Calculated properties

crystal  symmetry  functional  volume [Å³/atom]  experimental value
Li2Pd3  R-3m  DFT (r2SCAN)  14.0  -
SrGa  Cmcm  DFT (r2SCAN)  31.3  -
ScZn10Al2  Immm  r²SCAN+rVV10  14.8  -
La3Y2C  P63/mmc  DFT (r2SCAN)  30.3  -
Ho2CrO6  C2/c  DFT (r2SCAN)  12.5  -
Ti4Mo2ZnGe  P4/mmm  DFT (r2SCAN)  15.4  -
ScPt2Zn  Fm-3m  DFT (r2SCAN)  15.8  -
SrPdSi3  I4mm  DFT (r2SCAN)  18.6  -
Cs2PdH4  P4_2/mnm  r²SCAN+rVV10  23.6  -
LiBiSe2  R-3m  hybrid DFT (HSE06)  24.0  -
KMn2AuAs2  I4mm  r²SCAN+rVV10  23.9  -
KEuS2  R-3m  DFT (r2SCAN)  27.4  volume 26.45 Å³/atom (302 K, diffraction)
Th4PdZn  I422  DFT (r2SCAN)  26.6  -
In3SnPS3  P3m1  rev-vdW-DF2  27.1  -
KLiBaZnF6  F-43m  DFT (r2SCAN)  13.0  -
LiSrBi  P-6m2  hybrid DFT (HSE06)  30.3  -
Li2ThP2  P-3m1  r²SCAN+rVV10  20.6  -
BaTeO3  R3m  DFT (r2SCAN)  17.6  BaTeO3 (P21/m): volume 18.76 Å³/atom (diffraction)
ScGa2O3(OH)3  Cm  r²SCAN+rVV10  9.3  -
CsIn(CO3)2  R-3  hybrid DFT (HSE06)  15.3  -
Na4LuO2F3  R-3m  DFT (r2SCAN)  12.6  -
AgAuBr4  I4/mcm  r²SCAN+rVV10  27.0  -
Ta6PdSb  Pm-3  DFT (r2SCAN)  17.8  -
FeCoP  Pnma  DFT (r2SCAN)  10.8  -
germanium monotelluride  Pnma  r²SCAN+rVV10  28.4  GeTe (Fm-3m): volume 27.27 Å³/atom (diffraction)
InGeBr3  R-3  optB86b-vdW  33.0  -
NiAs-type barium monoxide  P6_3/mmc  DFT (r2SCAN)  21.1  -
SmHfN2  R-3m  DFT (r2SCAN)  13.5  -
Li2Sc3O5  C2/m  DFT (r2SCAN)  10.1  -
NbSe2S2  P-1  r²SCAN+rVV10  23.3  -
ZrOS  P213  rev-vdW-DF2  15.5  volume 15.40 Å³/atom (diffraction)
RbAgO  I4/mmm  DFT (r2SCAN)  24.4  volume 23.74 Å³/atom (diffraction)